GeSnS₄, 2D form, constrained to the GeSnSe₄ lattice / DFT (PBEsol) / lowest zone-center optical phonon frequency (negative if imaginary): 85.41 cm⁻¹
MoPt2-type VPt₂ / DFT (PBEsol) / unit-cell parameter a: 2.709 Å / unit cell dimension b: 3.781 Å / length of lattice vector c: 8.304 Å / mass per unit volume: 17.22 g/cm³ / mean nearest-neighbour distance: 2.673 Å [lab value: a = 2.73, b = 3.8, c = 8.323 Å (diffraction, on the paper's own axes)]
Cd4Zn2S3Se3 [P3m1], +0.75% biaxial strain in the (0001) plane / PET-OMAD-S (machine-learned potential) / V/N: 24.7 A^3/atom
cubic perovskite cesium cadmium fluoride [Pm-3m] / r2SCAN meta-GGA / V/N: 17.9 A^3/atom
MnIrGa₂ [P4/mmm] / DFT (PBEsol) / V/N: 13.4 A^3/atom
rhombohedral LaFeO3 [R-3c] / revPBE / magnetization M: 0.00 μB per atom [lab value: LaFeO3 (orthorhombic perovskite, Pnma): saturation moment per atom = 0.0088 μB (single crystal, in a saturating field, weak ferromagnetic moment of canted antiferromagnet, bulk)]
YSc₆InN₈ [Cmmm], biaxially strained by +3% in the (001) plane / DFT (PBE) / average electron effective mass: 0.28 m0
TaSnS₄, 2D form / DFT (PBE) / electron work function: 5.55 eV